{"formula": "monoclinic silicon arsenide", "xc": "HSE06+D3(BJ)", "remark": "without LO-TO splitting", "highest Γ-point phonon frequency [cm⁻¹]": 540}
{"formula": "BeMg2O3", "sg": "#9", "xc": "r²SCAN", "remark": "without LO-TO splitting", "highest Γ-point phonon frequency [cm⁻¹]": 703}
{"formula": "Cu2TeBr6", "sg": "#148", "case": "-1.2% uniaxial deformation along [1-100]", "xc": "rVV10", "remark": "without LO-TO splitting", "highest Γ-point phonon frequency [cm⁻¹]": 197}
{"formula": "Al5P4Sb", "sg": "I-4", "case": "-3% biaxial strain in the (001) plane", "xc": "r²SCAN", "remark": "without LO-TO splitting", "highest Γ-point phonon frequency [cm⁻¹]": 450}
{"formula": "rock salt gallium nitride", "sg": "#225", "case": "(110) biaxial strain, ε = +4.5%", "xc": "AM05", "remark": "without LO-TO splitting", "highest Γ-point phonon frequency [cm⁻¹]": 203, "lab value": "unstrained GaN (F-43m): highest zone-centre phonon = 552 cm⁻¹"}
{"formula": "PbO2", "sg": "I41/amd", "case": "-1.5% biaxial strain in the (100) plane", "xc": "PET-MAD-S 1.6 (machine-learned potential)", "remark": "without LO-TO splitting", "highest Γ-point phonon frequency [cm⁻¹]": 669, "lab value": "unstrained PbO2 (P42/mnm): highest zone-centre phonon = 653 cm⁻¹ (Raman)"}
{"formula": "Zn4MgSe2Te3", "sg": "#160", "case": "-1% uniaxial deformation along [1-100]", "xc": "r²SCAN", "remark": "without LO-TO splitting", "highest Γ-point phonon frequency [cm⁻¹]": 305}
{"formula": "rutile niobium dioxide", "sg": "#136", "case": "at the lattice parameters of MoO2", "xc": "MACE-MPA-0 (machine-learned potential)", "remark": "without LO-TO splitting", "highest Γ-point phonon frequency [cm⁻¹]": 529}
{"formula": "lithium boron nitride", "sg": "#136", "case": "at a pressure of 10 GPa", "xc": "LDA", "remark": "without LO-TO splitting", "highest Γ-point phonon frequency [cm⁻¹]": 1807}
{"formula": "CsYIn2I4Br2", "sg": "P1", "case": "+1% uniaxial strain along [001]", "xc": "PBEsol", "remark": "without LO-TO splitting", "highest Γ-point phonon frequency [cm⁻¹]": 176}
{"formula": "In2N", "sg": "#141", "xc": "PBEsol", "remark": "without LO-TO splitting", "highest Γ-point phonon frequency [cm⁻¹]": 414}
{"formula": "Cd3Sr2O5", "sg": "#65", "xc": "PET-OMat-S (machine-learned potential)", "remark": "without LO-TO splitting", "highest Γ-point phonon frequency [cm⁻¹]": 548}
{"formula": "Ca2BaP2", "sg": "#164", "case": "-1.5% uniaxial deformation along [11-20]", "xc": "r²SCAN", "remark": "without LO-TO splitting", "highest Γ-point phonon frequency [cm⁻¹]": 252}
{"formula": "AlB2-type yttrium disilicide", "case": "strained +1.2% in shear between [0001] and [1-100]", "xc": "HSE06", "remark": "without LO-TO splitting", "highest Γ-point phonon frequency [cm⁻¹]": 419}
{"formula": "GaOsNbMg", "sg": "#216", "xc": "LDA", "remark": "without LO-TO splitting", "highest Γ-point phonon frequency [cm⁻¹]": 340}
{"formula": "SnIn2S", "sg": "#122", "xc": "r²SCAN", "remark": "without LO-TO splitting", "highest Γ-point phonon frequency [cm⁻¹]": 223}
{"formula": "FeMn2Si", "sg": "#216", "xc": "HSE03", "remark": "not the ground state; doubtful; without LO-TO splitting", "highest Γ-point phonon frequency [cm⁻¹]": 270}
{"formula": "Ga3Y4Mg", "sg": "#123", "xc": "PBEsol", "remark": "without LO-TO splitting", "highest Γ-point phonon frequency [cm⁻¹]": 258}
{"formula": "PdAu2Zn2", "sg": "R-3m", "case": "at 3 GPa", "xc": "SevenNet-0 (machine-learned potential)", "remark": "without LO-TO splitting", "highest Γ-point phonon frequency [cm⁻¹]": 153}
{"formula": "Pd2VTiSi4", "sg": "#123", "xc": "PET-OMat-S (machine-learned potential)", "remark": "without LO-TO splitting", "highest Γ-point phonon frequency [cm⁻¹]": 315}
{"formula": "Ga7P2Sb5", "sg": "#160", "xc": "PBEsol", "remark": "without LO-TO splitting", "highest Γ-point phonon frequency [cm⁻¹]": 348}
{"formula": "YGa2Si2", "sg": "P-3m1", "xc": "HSE06", "remark": "without LO-TO splitting", "highest Γ-point phonon frequency [cm⁻¹]": 328}
{"formula": "AgPd2Sb", "sg": "#225", "xc": "HISS", "remark": "without LO-TO splitting", "highest Γ-point phonon frequency [cm⁻¹]": 160}
{"formula": "AuLaSrSTe2", "sg": "#63", "case": "(001) biaxial strain, ε = -1.6%", "xc": "PBEsol", "remark": "without LO-TO splitting", "highest Γ-point phonon frequency [cm⁻¹]": 230}
{"formula": "Mn2GeTe4", "sg": "#121", "xc": "r²SCAN", "remark": "doubtful: it relaxed to a cell whose proportions differ from the given one's by over 8%; without LO-TO splitting", "highest Γ-point phonon frequency [cm⁻¹]": 221}
{"formula": "K3Na2Br5", "sg": "#12", "xc": "r²SCAN", "remark": "without LO-TO splitting", "highest Γ-point phonon frequency [cm⁻¹]": 154}
{"formula": "ZrSi", "sg": "Pm-3m", "xc": "PBEsol", "remark": "without LO-TO splitting", "highest Γ-point phonon frequency [cm⁻¹]": 235}
{"formula": "lithium hexafluorotantalate", "sg": "#225", "case": "at the lattice parameters of LiVF6", "xc": "r2SCAN+D3(BJ)-ATM", "remark": "without LO-TO splitting", "highest Γ-point phonon frequency [cm⁻¹]": 769}
{"formula": "skippenite (Bi2Se2Te)", "sg": "#166", "xc": "r2SCAN+D3(BJ)", "remark": "without LO-TO splitting", "highest Γ-point phonon frequency [cm⁻¹]": 172, "lab value": "highest zone-centre phonon = 159 cm⁻¹ (rhombohedral tetradymite-type, 300 K, polarised micro-Raman)"}
{"formula": "Al3Ru2Mg", "sg": "#123", "xc": "PBEsol", "remark": "without LO-TO splitting", "highest Γ-point phonon frequency [cm⁻¹]": 419}
{"formula": "Cd3MgS4", "sg": "#160", "case": "(10-10) biaxial strain, ε = -1.5%", "xc": "HSE06", "remark": "without LO-TO splitting", "highest Γ-point phonon frequency [cm⁻¹]": 375}
{"formula": "BaN6", "sg": "Fddd", "xc": "SevenNet-0 (machine-learned potential)", "remark": "without LO-TO splitting", "highest Γ-point phonon frequency [cm⁻¹]": 2174}